First-principles data

Ba2Cu3O4Cl2 (I4/mmm) / revTPSS / magnetic moment: 0.1 μB/atom
BiMnO3 (C2/c) / DFT (PBE) / lattice constant a: 9.638 Å / lattice constant b: 5.614 Å / lattice constant c: 9.784 Å / cell angle β: 109.23 degrees [experiment: a = 9.541, b = 5.613, c = 9.863 Å (polycrystal, 300 K, neutron powder diffraction, on the paper's own axes)]